[PET-OMat-S (machine-learned potential)] InGa6P7 (I-4m2): lowest optical phonon at the zone centre (negative if imaginary) = 53.02 cm⁻¹
[TASK] orthorhombic NaAs3O4I2 (#38), under an applied pressure of 2 GPa: electron effective mass = 0.36 m_e
[GW (G0W0 from r²SCAN)] tetragonal HgCr2O4 (#141), -1% isotropic strain within the (100) plane: calculated smallest direct gap = 2.149 eV
[rev-vdW-DF2] monoclinic Pb4SSe2Te (#12), -0.75% isotropic strain within the (001) plane (remark: doubtful: the gap is so narrow that the bands may be inverted): hole mass (harmonic mean over directions) = 0.113 m_e
[MS0] SnGe2Si2 (Imm2), +4.5% uniaxial strain along [100] (remark: doubtful: the gap is so narrow that the bands may be crossed or inverted): calculated smallest direct gap = 0.103 eV
[HISS] Ti2MnPd2CoAl2 (P-4m2) (remark: doubtful): volume = 13.7 Å³/atom
[GW (G0W0 from r²SCAN)] monoclinic Bi2WO6 (#12), -4.5% uniaxial deformation along [010], cell otherwise fixed: calculated band gap = 3.15 eV
[r2SCAN meta-GGA] Cu2MnSnS4 (Fmm2): formation energy = -0.63 eV/atom
[GGA-PBEsol] PaAsSe (P4/nmm): bulk modulus = 107 GPa
[GGA-PBEsol] B19 VPt, under an applied pressure of 10 GPa: density of states within about 0.2 eV of the Fermi level = 0.928 states/eV per atom, mean Fermi velocity = 3.300 10⁵ m/s
[GW (G0W0 from r²SCAN)] orthorhombic BaGaBO4 (#62), lattice fixed to that of PbGaBO4: calculated smallest direct gap = 5.449 eV
[r2SCAN meta-GGA] orthorhombic Fe3CoPt2Ni2 (#47) (remark: doubtful: it includes the strain energy of another functional's geometry): formation energy = -0.22 eV/atom
[GGA-PBEsol] orthorhombic CsKPdSe2 (#44): hole mass (harmonic mean over directions) = 0.906 m_e, shear modulus (Hill average) = 11.80 GPa, Young's modulus (Hill average) = 31.19 GPa, Poisson's ratio (Hill average) = 0.322, longitudinal speed of sound in a polycrystal = 3.007 km/s
[GGA-PBEsol] CdZnSSe (P63mc): calculated smallest direct gap = 1.099 eV [experiment: Cd0.5Zn0.5S0.5Se0.5 (wurtzite, P63mc): band gap = 2.43 eV (film, 300 K, optical transmission)]
[r²SCAN+D3(BJ)] C6H8O4 (P-1): formation energy = -0.49 eV/atom
[r2SCAN meta-GGA] monoclinic CoNiSi2 (#4) (remark: doubtful: the average over energy may be far from the value at the Fermi level itself, and can even change the other way): density of states within about 0.2 eV of the Fermi level = 0.388 states/eV per atom
[TM] orthorhombic Ta2TiMoSi4 (#25), under uniaxial strain of +0.5% in the [010] direction: calculated band gap = 0.00 eV
[rVV10] Ge2H8NO2P (P21/c) (remark: doubtful: it relaxed to a cell whose proportions differ from the given one's by over 8%): calculated smallest direct gap = 3.109 eV
[DFT-LDA] trigonal NbW3S7Te (#156) (remark: doubtful: it includes the strain energy of another functional's geometry): formation energy = -0.91 eV/atom
[r2SCAN meta-GGA] tetragonal BaZnCd6 (#123), +2% (110) biaxial strain, out-of-plane dimension fixed: density of states within about 0.2 eV of the Fermi level = 0.467 states/eV per atom, energy relative to the unstrained cell = 6.103 meV/atom, mean in-plane stress, positive in tension = 1.781 GPa
[MACE-MPA-0 (machine-learned potential)] tetragonal Ba2YTaO6 (#123): volume = 15.8 Å³/atom
[HSE06+D3] triclinic HfS2I2 (#2): calculated smallest direct gap = 2.434 eV
[GGA-PBEsol] monoclinic Cd4Sn2S3Se3 (#8): volume = 22.2 Å³/atom
[r2SCAN meta-GGA] tetragonal BaNiGe3 (#107): formation energy = -0.45 eV/atom
[GGA-PBEsol] monoclinic La2V2C3 (#12): density of states within about 0.2 eV of the Fermi level = 0.631 states/eV per atom
[DFT-LDA] hexagonal NbZrN2 (#187) (remark: doubtful: it includes the strain energy of another functional's geometry): formation energy = -2.03 eV/atom
[optPBE-vdW] orthorhombic CoPt (#38): density of states within about 0.2 eV of the Fermi level = 0.936 states/eV per atom, spin polarisation near the Fermi level = -65.63 %, largest spin moment on one atom = 1.889 μB [experiment: CoPt (P4/mmm): ordered moment = 1.7 μB (powder, for Co, neutron diffraction)]
[HSEsol] FeRh7 (I4/mmm): magnetic moment = 0.55 μB/atom
[HSE12s] rhombohedral TaCu (#166): density of states within about 0.2 eV of the Fermi level = 0.595 states/eV per atom, mean Fermi velocity = 6.759 10⁵ m/s
[r2SCAN meta-GGA] rhombohedral Na2ScInCl6 (#146), R3 ordering, 50% unlike pairs (remark: doubtful: it includes the strain energy of another functional's geometry): formation energy = -2.00 eV/atom
[MEAM (force field)] Co3Ni4 (R3): lowest optical phonon at the zone centre (negative if imaginary) = 189.6 cm⁻¹
[MACE-MPA-0+D3(BJ) (machine-learned potential)] monoclinic Zn2Sn2GeO8 (#12): formation energy = -1.69 eV/atom